Simulation summary

r²SCAN gives a substitutional magnesium impurity at the gallium site (site 1 of 3) in monoclinic ordered Ga0.5Al0.5As0.5Sb0.5 [Cm, No. 8] (1 in 9) an a of 18.33 Å, a lattice constant b of 4.184 Å, a lattice parameter c of 8.364 Å, a ⟨d_NN⟩ (dopant site, 4-fold coordination) of 2.669 Å and a lattice volume change on a per-atom basis of 0.747 %.

r²SCAN gives a substitutional mercury impurity at the zinc site in orthorhombic SrCa2ZnO4 [Cmcm, No. 63] (1 in 4) an a of 3.406 Å, a lattice constant b of 11.53 Å, a lattice parameter c of 11.81 Å, a ⟨d_NN⟩ (dopant site, 4-fold coordination) of 2.204 Å and a lattice volume change on a per-atom basis of 2.903 %.

r²SCAN gives Be substituting for Sn in stannite Cu2HgSnSe4 [I-42m] (1 in 4) an a of 5.780 Å, a lattice parameter c of 11.40 Å, a ⟨d_NN⟩ (dopant site, 4-fold coordination) of 2.261 Å and a lattice volume change on a per-atom basis of -3.715 %.

r²SCAN gives a substitutional nickel impurity at the chromium site in tetragonal chromium nitride [I4/mmm, No. 139] (1 in 16) an a of 2.936 Å, a lattice parameter c of 4.133 Å, a ⟨d_NN⟩ (dopant site, 6-fold coordination) of 2.090 Å and a lattice volume change on a per-atom basis of -0.443 %.

r²SCAN predicts that TiCoGa2 [Cmcm] has an a of 3.959 Å, a lattice constant b of 9.114 Å, a lattice parameter c of 6.175 Å, a density of 7.340 g/cm^3, a mean nearest-neighbour distance of 2.390 Å and a minimum nearest-neighbour distance of 2.370 Å.

PBEsol predicts that a (110)-oriented slab of Fe4CoAl (about 8 Å thick) has an a of 3.973 Å, a lattice constant b of 8.411 Å, a mean nearest-neighbour distance of 2.387 Å and a height difference Δz between the highest and lowest atoms of 6.555 Å.

r²SCAN predicts that SrPtGa [P-6m2] has an a of 4.311 Å, a lattice parameter c of 4.532 Å, a density of 8.024 g/cm^3, a mean nearest-neighbour distance of 2.781 Å and a minimum nearest-neighbour distance of 2.489 Å.

r²SCAN predicts that tetragonal Nb7V [I4/mmm, No. 139] has an a of 4.625 Å and a lattice parameter c of 13.06 Å.

r²SCAN predicts that a substitutional chlorine impurity at the sulfur site in rhombohedral Sc2GeS [R-3m, No. 166] (1 in 7) has an a of 3.804 Å, a lattice parameter c of 18.83 Å, a ⟨d_NN⟩ (dopant site, 6-fold coordination) of 2.821 Å and a lattice volume change on a per-atom basis of 0.910 %.

r²SCAN predicts that orthorhombic YNiGe3 [Cmmm, No. 65] has an a of 4.064 Å, a lattice constant b of 21.50 Å, a lattice parameter c of 4.091 Å, a density of 6.792 g/cm^3, a mean nearest-neighbour distance of 2.457 Å and a minimum nearest-neighbour distance of 2.281 Å. In the lab, it shows a = 4.054, b = 21.52, c = 4.062 Å (orthorhombic SmNiGe3-type, 300 K, Cmmm setting, powder x-ray diffraction with Si reference, on the paper's own axes).

r²SCAN gives a substitutional scandium impurity at the titanium site in cubic TiRhCu4 [F-43m, No. 216] (1 in 4) an a of 6.724 Å, a ⟨d_NN⟩ (dopant site, 16-fold coordination) of 2.847 Å and a lattice volume change on a per-atom basis of 1.379 %.

PBEsol gives a substitutional hafnium impurity at the gadolinium site in gadolinium titanate pyrochlore (1 in 8) an a of 10.13 Å, a ⟨d_NN⟩ (dopant site, 2-fold coordination) of 2.047 Å and a lattice volume change on a per-atom basis of 0.077 %.

r²SCAN predicts that a substitutional nitrogen impurity at the sulfur site (6-fold site) in orthorhombic SrCuInS3 [Cmcm, No. 63] (1 in 18) has an a of 3.853 Å, a lattice constant b of 12.73 Å, a lattice parameter c of 10.02 Å, a ⟨d_NN⟩ (dopant site, 2-fold coordination) of 2.094 Å and a lattice volume change on a per-atom basis of -1.745 %.

r²SCAN gives a substitutional nitrogen impurity at the oxygen site in cubic K2NbRuO6 [Fm-3m, No. 225] (1 in 24) an a of 7.881 Å, a ⟨d_NN⟩ (dopant site, 2-fold coordination) of 1.964 Å and a lattice volume change on a per-atom basis of 0.760 %.

r²SCAN predicts that orthorhombic HfZrBi [Pnma, No. 62] has an a of 7.525 Å, a lattice constant b of 3.944 Å, a lattice parameter c of 9.501 Å, a density of 11.28 g/cm^3, a mean nearest-neighbour distance of 2.985 Å and a minimum nearest-neighbour distance of 2.951 Å.

r²SCAN predicts that a substitutional molybdenum impurity at the vanadium site in A15 V3Ge (8.33% Mo) has an a of 4.753 Å, a ⟨d_NN⟩ (dopant site, 14-fold coordination) of 2.772 Å and a lattice volume change on a per-atom basis of 1.083 %.

r²SCAN gives a substitutional zirconium impurity at the calcium site in cubic Ca2PtAu [Fm-3m, No. 225] (1 in 16) an a of 7.061 Å, a ⟨d_NN⟩ (dopant site, 8-fold coordination) of 2.833 Å and a lattice volume change on a per-atom basis of -0.238 %.

r²SCAN gives tetragonal Ti6RuFe [I4/mmm, No. 139] an a of 4.267 Å, a lattice parameter c of 13.49 Å, a density of 6.003 g/cm^3, a mean nearest-neighbour distance of 2.660 Å and a minimum nearest-neighbour distance of 2.601 Å.

r²SCAN gives a substitutional iridium impurity at the cobalt site in orthorhombic Hf2CoGe2 [Cmmm, No. 65] (1 in 6) an a of 8.853 Å, a lattice constant b of 8.853 Å, a lattice parameter c of 4.185 Å, a ⟨d_NN⟩ (dopant site, 4-fold coordination) of 2.503 Å and a lattice volume change on a per-atom basis of 0.826 %.

r²SCAN predicts that a substitutional silver impurity at the hafnium site in orthorhombic HfCoSi [Pnma, No. 62] (1 in 8) has an a of 6.337 Å, a lattice constant b of 3.834 Å, a lattice parameter c of 6.979 Å, a ⟨d_NN⟩ (dopant site, 16-fold coordination) of 2.958 Å and a lattice volume change on a per-atom basis of -0.606 %.

r²SCAN predicts that tetragonal LaSc2Al2 [P4/mbm, No. 127] has an a of 8.606 Å, a lattice parameter c of 3.099 Å, a density of 4.091 g/cm^3, a mean nearest-neighbour distance of 2.962 Å and a minimum nearest-neighbour distance of 2.927 Å.

r²SCAN predicts that tetragonal Ag8P [I4/mmm, No. 139] has an a of 8.648 Å, a lattice parameter c of 4.116 Å, a density of 9.643 g/cm^3, a mean nearest-neighbour distance of 2.868 Å and a minimum nearest-neighbour distance of 2.864 Å.

r²SCAN predicts that a substitutional copper impurity at the palladium site in cubic Cs2PbPdCl6 [Fm-3m, No. 225] (1 in 4) has an a of 10.65 Å, a ⟨d_NN⟩ (dopant site, 6-fold coordination) of 2.493 Å and a lattice volume change on a per-atom basis of 1.370 %.

r²SCAN+rVV10 gives orthorhombic TlCrO2Cl2 [Pmm2, No. 25] an a of 3.392 Å, a lattice constant b of 3.951 Å, a lattice parameter c of 8.124 Å, a density of 5.479 g/cm^3, a mean nearest-neighbour distance of 2.197 Å and an average interlayer spacing of 8.124 Å.